Simulation summary

tetragonal Sc2RuFe in P4/mmm | r2SCAN (remark: doubtful) | elastic tensor component C33 189.6 GPa | elastic tensor component C44 25.62 GPa | Hill-averaged Poisson ratio 0.326 | longitudinal wave velocity of the polycrystalline aggregate 5.105 km s⁻¹ | shear sound speed (polycrystalline) 2.593 km s⁻¹ | θD^el 338.4 K
Y2Ru2Zn in Immm, +1.2% shear strain between [010] and [100] | r2SCAN | wavenumber of the lowest-lying optical phonon at the Brillouin zone centre (negative if imaginary) 105.0 cm⁻¹
tetragonal FeNi3 in P4/mmm, on the lattice of FePt3 | MACE-MPA-0 (machine-learned potential) | maximum zone-centre phonon frequency ω_max of the modelled cell 125.1 cm⁻¹
trigonal GaAl5N6 in P31m | PBEsol | wavenumber of the lowest-lying optical phonon at the Brillouin zone centre (negative if imaginary) 201.4 cm⁻¹ | mean high-frequency relative permittivity 4.766 | Tr(κL)/3 at 300 K 116.9 W/(m·K) | basal-plane (⊥ c) lattice thermal conductivity at T = 300 K 114.7 W/(m·K) | κL along the c axis at 300 K 121.2 W/(m·K) | mean κ_lat of the monoisotopic crystal at T = 300 K 120.5 W/(m·K)
rhombohedral ordered In0.5Ga0.5S0.5Se0.5 in R3m, -3% biaxial strain in the (0001) plane, other dimensions held | HSEsol | computed direct band gap 1.945 eV
ZrPbO4 in I41md | MACE-MPA-0 (machine-learned potential) | formation energy per atom -2.19 eV per atom
rhombohedral GaAl4N2As3 in R3m | PET-OMat-S (machine-learned potential) | arithmetic mean of the Voigt and Reuss shear moduli 35.24 GPa | aggregate Young's modulus Y (VRH) 92.87 GPa | elastic tensor component C11 119.2 GPa | elastic tensor component C12 62.10 GPa | elastic tensor component C13 53.91 GPa | elastic tensor component C33 199.1 GPa
NaMoCl6 in R-3 | LDA | formation energy per atom -1.26 eV per atom
monoclinic indium oxyfluoride (InOF) in P2_1/c | PBEsol (remark: doubtful) | mean high-frequency relative permittivity 3.986 | direction-averaged n(0) 1.996
trigonal ordered Mg0.5Zn0.5O in P3m1, 3 + 3 superlattice | r2SCAN | density 4.271 g/cm³ | mean distance to the closest neighbouring atom 1.971 Å | unit-cell edge length a 3.259 Å | c lattice constant 15.43 Å | average distance from Zn to its 4 nearest neighbors 1.980 Å | average distance from Mg to its 4 nearest neighbors 1.969 Å
rhombohedral CaCd2ZnSe4 in R3m | HISS | computed direct band gap 2.179 eV
tetragonal yttrium monotelluride (YTe) in P4/nmm, on the lattice of ScTe | HISS | D(E) averaged from about 0.2 eV below to about 0.2 eV above EF 0.472 states/eV per atom | mean magnitude of the group velocity on the Fermi surface 4.702 10⁵ m/s
trigonal Pb2CdI6 in P-31m, -0.75% biaxial strain in the (0001) plane | HSE06+D3 | strain component in the direction normal to (0001) 0.620 %
θ-alumina, -1% uniaxial strain along [010] | r2SCAN | average volume per atom 9.3 Å³ per atom [expt.: unstrained Al2O3 (C2/m): volume 9.37 Å³/atom (diffraction)]
orthorhombic TiWPtCu in Pmmm | r2SCAN+rVV10 | average volume per atom 14.3 Å³ per atom
Nb3Rh in Pm-3n | PBEsol | D(E) averaged from about 0.4 eV below to about 0.4 eV above EF 0.911 states/eV per atom | arithmetic mean of the Voigt and Reuss shear moduli 92.71 GPa | aggregate Young's modulus Y (VRH) 243.9 GPa | elastic tensor component C11 411.6 GPa | elastic tensor component C12 124.0 GPa | elastic tensor component C44 68.59 GPa